When hexagonal Pb6 S1 Se4 Te1 [P-6m2, no. 187] is calculated with DFT-LDA, the electron effective mass is 0.24 m_e.

We ran GGA-PBE on NbW6 [Fmmm] (-1% uniaxial strain along [001]) and found that its volume is 16.3 Å³/atom.

When Hf2Ti3SiCN3 [Imm2] (at 4.5 GPa) is calculated with GGA-PBEsol, the lattice constant a is 3.113 Å, the lattice constant b is 4.405 Å, the lattice constant c is 17.80 Å, the density is 7.931 g/cm³, the mean distance to the nearest neighbour is 2.131 Å and the shortest distance from C to its first shell of neighbours is 2.086 Å.

We ran GGA-PBE on tetragonal Ba1 O6 Sr1 Ti2 [P4/mmm, no. 123] (-1.5% uniaxial deformation along [001]) and found that its mean transverse strain is 0.388 %.

When trigonal C5 Ge2 Si3 [P3m1, no. 156] ((0001) biaxial strain, ε = -3%) is calculated with GFN1-xTB (tight binding), the volume is 11.1 Å³/atom.

We ran PET-MAD-S 1.6 (machine-learned potential) on zinc-blende GaN [F-43m] (+3% uniaxial strain along [111], other dimensions held) and found that its energy relative to the unstrained cell is 12.37 meV/atom and its uniaxial stress, positive in tension is 11.33 GPa.

When tetragonal Hf1 O4 Ti1 [P-421m, no. 113] is calculated with GGA-PBE, the formation energy is -3.29 eV/atom. Experimentally, Hf1 O4 Ti1 (orthorhombic alpha-PbO2 type, disordered, Pbcn) has a formation enthalpy of -2034 kJ/mol, or -3.513 eV/atom (powder, 298 K, oxide-melt solution calorimetry with tabulated oxide enthalpies).

We ran PBE+U on orthorhombic Au1 Li3 Mn2 O4 [Fddd, no. 70] and found that its formation energy is -1.59 eV/atom.